Q: What does DFT-PBEsol give for Ag₂Au₃Cu₂Sn₂ [P3m1]?
A: The volume is 17 Å³ per atom.

Task: estimate the DFT-r2SCAN result for O₆Pb₂SnTi [P4/mmm].
Answer: formation energy -2.1 eV per atom

Q: What does DFT (LDA) give for ordered In₀.₅Al₀.₅Sb [P4̄m2] (applied [001]–[110] shear of +3%)?
A: The lowest optical phonon at the zone centre (negative if imaginary) is 47.59 cm⁻¹.

Task: estimate the MACE-MPA-0 (machine-learned potential) result for CuLaMn [Imma] (remark: not the ground state).
Answer: bulk modulus 56 GPa

Task: estimate the PBE+U result for F₄FeO₁₂V₇ [Amm2].
Answer: formation energy -2.6 eV per atom

Task: estimate the PET-OMAD-S (machine-learned potential) result for ilmenite LiNbO₃ (under biaxial strain of -2.25% in the (0001) plane).
Answer: energy relative to the unstrained cell 10.78 meV/atom and mean in-plane stress, positive in tension -7.229 GPa

In the lab, unstrained GeN2Zn (Pna21) shows a band gap of 3.2 eV (powder, diffuse reflectance at room temperature).
Q: What does HSE06@PBE give for orthorhombic GeN₂Zn [Pna2₁] (under biaxial strain of +2% in the (001) plane)?
A: The calculated smallest direct gap is 2.781 eV.

Experimentally, IrSi (Pnma) has a formation enthalpy of -133.89 kJ/mol.
Q: What does MACE-MPA-0 (machine-learned potential) give for MnP-type IrSi?
A: The formation energy is -0.7 eV per atom.

Q: What does DFT-PBEsol give for ordered Ga₀.₅Al₀.₅N [R3m] (R3m configuration, 50% heteroatomic pairs)?
A: The energy relative to the R3m order with 38% unlike pairs is -0.527 meV/atom.

Task: estimate the DFT-r2SCAN result for Pb₄SSe₂Te [P3m1].
Answer: formation energy -0.5 eV per atom

Task: estimate the HSEsol result for Gd₃LaO₆ [P3m1].
Answer: largest spin moment on one atom 6.869 μB

Task: estimate the PBE+D3(BJ) result for BiSbS3 [R3m] (+1.5% uniaxial strain along [1-100]).
Answer: volume 25 Å³ per atom